Compound; Symmetry; Case; Method; Remark; Net moment [μB per atom]; observed
CrZr2NbN4; I-4m2; spins alternating (110) planes; r²SCAN; -; 0.00; -
MnNi2Al3; P4/mmm; -; HSE06; not the ground state; 0.62; -
MnFe2CoNi; Fmm2; -; vdW-DF2; -; 1.38; -
CdCoSe2; P-4m2; -; r2SCAN-L; not the ground state; 0.75; -
CaMnCl6; R-3; -; r²SCAN; -; 0.38; -
HfFePd6; P4/mmm; -; PBEsol+SOC; -; 0.55; -
MoIrCo3Ni3; P-4m2; -; HSE06; -; 1.34; -
CoAg3Ti3Al; C222; -; r²SCAN; -; 0.42; -
Ni3As2SnP5; P21/m; -; PBE; -; 0.00; -
Fe2Pd2Ni3; C2/m; -; vdW-DF; -; 1.17; -
V2Zr3S3Se7; P3m1; -; rev-vdW-DF2; -; 0.15; -
Ni4S; I-42m; keeping the Pd4S lattice; HSE06; -; 0.46; -
Y2V2O7; Fd-3m; (111) in-plane biaxial strain of +2.25%; PBEsol; -; 0.18; -
CoTiCl6; R-3; -; HSE06; -; 0.38; -
Cr4SnS8; F-43m; spins up-up-down-down; r²SCAN; -; 0.00; -
Co3Al; P4/mmm; -; HSE06; -; 1.33; -
PuRh2; Fd-3m; -; r²SCAN; -; 1.58; -
Mn2Rh3Bi; P-3m1; -; vdW-DF-C09; -; 1.52; -
NbCo3; I4/mmm; at 6 gigapascals; LDA; -; 0.31; NbCo3 (C15, Fd-3m) at ambient pressure: saturation moment per atom = 0.128 μB
Mn5Ir4; I4/mmm; at 12 gigapascals; v2-sregTM; not the ground state; 0.52; -
MnZnF4; C2/c; -; r2SCAN50; -; 0.83; -
RhCo2Cu2Al; Imm2; -; rMS-RPBEl; -; 0.63; -
Mn2Ge; P63/mmc; -; PBEsol+SOC; -; 1.36; -
Gd2C; R-3m; -3% uniaxial strain along [0001], other dimensions held; PBEsol; -; 5.12; unstrained Gd2C (anti-CdCl2-type layered rhombohedral, R-3m): saturation moment per atom = 5.2 μB (single crystal, 2 K, vibrating sample magnetometry)